Hg7S4Se3 (R3m) by Stillinger-Weber (force field) (remark: without LO-TO splitting) => highest zone-center phonon 342 cm⁻¹
wurtzite ZnO by PBE+D3(BJ) (remark: without LO-TO splitting) => highest zone-center phonon 527 cm⁻¹; vs experimental value: highest zone-centre phonon 551.7 cm⁻¹ (single crystal, 10 K, inelastic neutron scattering)
ceria (CeO2), uniaxial strain ∥ [110]: -2% by PET-OMat-S (machine-learned potential) (remark: without LO-TO splitting) => highest zone-center phonon 424 cm⁻¹; vs experimental value: unstrained CeO2 (fluorite, Fm-3m): highest zone-centre phonon 465 cm⁻¹
Mn3RhN (Pm-3m), at 6 GPa by PET-OMat-S (machine-learned potential) (remark: without LO-TO splitting) => highest zone-center phonon 569 cm⁻¹
CsInClBr (P4mm) by DFT (PBEsol) (remark: without LO-TO splitting) => highest zone-center phonon 133 cm⁻¹
rock salt YSb (Fm-3m) by r2SCAN meta-GGA (remark: without LO-TO splitting) => highest zone-center phonon 159 cm⁻¹
InGaBi2 (P3m1) by DFT-LDA (remark: without LO-TO splitting) => highest zone-center phonon 182 cm⁻¹
wurtzite HgS (P63mc), -3.6% uniaxial strain along [11-20] by PET-MAD-S 1.6 (machine-learned potential) (remark: without LO-TO splitting) => highest zone-center phonon 288 cm⁻¹; vs experimental value: unstrained HgS (P3121): highest zone-centre phonon 342 cm⁻¹ (Raman and infrared spectroscopy)